Simulation summary

| Crystal | Space group | Case | Functional | Remark | Result | lab value |
|---|---|---|---|---|---|---|
| Al1 As1 Bi1 P1 | R3m | - | DFT (r2SCAN) | without LO-TO splitting | highest optical phonon frequency at Γ 393 1/cm | - |
| Al1 Si1 Sr1 Zn2 | C2 | - | AM05 | - | mean atomic volume 19.1 Å³/atom | - |
| Au1 Cs1 F6 Rb1 | Cm | +2% biaxial strain in the (010) plane | DFT (r2SCAN) | doubtful: two programs disagree under PBEsol | lattice parameter c 5.015 Å; shortest bond length from Rb to its first coordination sphere 2.964 Å; d_max from Rb to its first coordination shell 3.207 Å | - |
| Pd1 Pt1 Se4 | C2/m | -0.75% biaxial strain in the (100) plane | r2SCAN+D3(BJ) | - | lowest optical-branch frequency at the BZ center (negative for an imaginary mode) 89.50 1/cm | - |
| C1 N4 Ti2 | P-3m1 | - | DFT (PBEsol) | without LO-TO splitting | highest optical phonon frequency at Γ 2075 1/cm | - |
| S2 Sn1 | P4_2/nmc | - | DFT-LDA | - | computed smallest valence-to-conduction band gap at the same k-point 0.678 eV | S2 Sn1 (P-3m1): smallest direct gap 2.88 eV (optical measurement) |
| ordered GaP0.875As0.125 | F-43m | - | DFT (PBEsol) | - | heat of formation -0.39 eV atom⁻¹ | - |
| Hf1 V4 | C2/m | - | DFT (PBEsol) | - | lowest optical-branch frequency at the BZ center (negative for an imaginary mode) -45.26 1/cm | - |
| m-ZrO2 | - | - | DFT (r2SCAN) | - | shortest bond length from Zr to its first coordination sphere 2.054 Å; d_max from Zr to its first coordination shell 2.266 Å | - |
| Pd1 Ta2 | P4/nmm | - | hybrid DFT (HSE06) | without LO-TO splitting | highest optical phonon frequency at Γ 197 1/cm | - |
| Co1 La2 Ni1 O6 | R-3 | +3.6% shear strain between [11-20] and [1-100] | MACE-MPA-0 (machine-learned potential) | without LO-TO splitting | highest optical phonon frequency at Γ 398 1/cm | - |
| As1 Au1 Rb2 | Cmcm | - | hybrid DFT (HSE06) | - | computed band gap E_g 1.56 eV | - |